First-principles data

orthorhombic Cs2Ni3S4 (Fmmm, #69) by r²SCAN → net moment 0.0 μB/atom
rhombohedral RbSbF6 (R-3, #148) by r²SCAN → energy of formation -2.8 eV/atom
trigonal Zr2NS (P-3m1, #164) by r2SCAN+rVV10 (remark: the magnetic order is undecided) → net moment 0.1 μB/atom
orthorhombic RbPaSe3 (Pnma, #62) by r2SCAN+rVV10 → volume 32 Å³/atom
Mo4Te5Se3 (P3m1) by HSE06 with spin-orbit coupling → computed band gap 0.2 eV
perovskite LaLuO3, gap: HSE06 by the Bethe-Salpeter equation (on r2SCAN's bands) → binding energy of the lowest singlet exciton by the Bethe-Salpeter equation 0.645 eV, height of the first bright exciton above the lowest singlet 0.000 meV, total oscillator strength of the first bright exciton 0.34 per nm³, best-polarised oscillator strength of the first bright exciton 1.0 per nm³, height of the lowest singlet exciton above the lowest triplet 21.2 meV
CsCo2(PO4)2 (I-4) by r²SCAN → largest atomic moment 2.68 μB, magnetisation 0.00 T, lead of parallel spins over the best other order -7 meV per magnetic atom
rhombohedral V3Cr2B12 (R-3m, #166) by r²SCAN → net moment 0.0 μB/atom
tetragonal PtCOCl2 (P4_2/m, #84) by r2SCAN+D4 → density 4.51 g/cm³, energy above competing phases 81 meV/atom
hexagonal CsCdP (P6_3/mmc, #194) by HSE → computed band gap 1.1 eV
orthorhombic NiGeTe (Pca2_1, #29) by r2SCAN+rVV10 → volume 18 Å³/atom
orthorhombic Sr3NbN3 (Cmcm, #63) by r²SCAN → energy of formation -1.1 eV/atom
orthorhombic Hf2MoRe3 (Ama2, #40) by r²SCAN → net moment 0.0 μB/atom
rhombohedral AlSi4C4N (R3m, #160) by HSEsol → volume 10 Å³/atom
V4FeP3 (P6322) by GGA-PBE → energy of formation -0.7 eV/atom
triclinic TaI4Br (P-1, #2) by r2SCAN+rVV10 → volume 38 Å³/atom
tetragonal RbAg2As (I4_1/amd, #141) by HSE → computed least direct gap 0.94 eV
rhombohedral Li4CdO3 (R-3m, #166) by AFQMC on cohesion (with the RPA's size correction) → cohesive energy by AFQMC 3.77 eV per atom, share of the cohesive energy that comes from correlation 37 %
tetragonal LaCuPt2Se4 (P4_2/mmc, #131) by r2SCAN+rVV10 → net moment 0.0 μB/atom
cubic MgZrAu2 (Fm-3m, #225) by r²SCAN → net moment 0.0 μB/atom
monoclinic Sc2Sn3I8Br4 (P2, #3) by r2SCAN+rVV10 → net moment 0.0 μB/atom
β-tridymite-type BeF2 (P6_3/mmc, #194) by GGA-PBE → volume 16 Å³/atom; vs observed: BeF2 (P6222): volume 12.43 Å³/atom (diffraction)
tetragonal NaCaBi (P4/nmm, #129) by r2SCAN+rVV10 → volume 30 Å³/atom
triclinic CuTcF6 (P-1, #2) by r²SCAN → volume 13 Å³/atom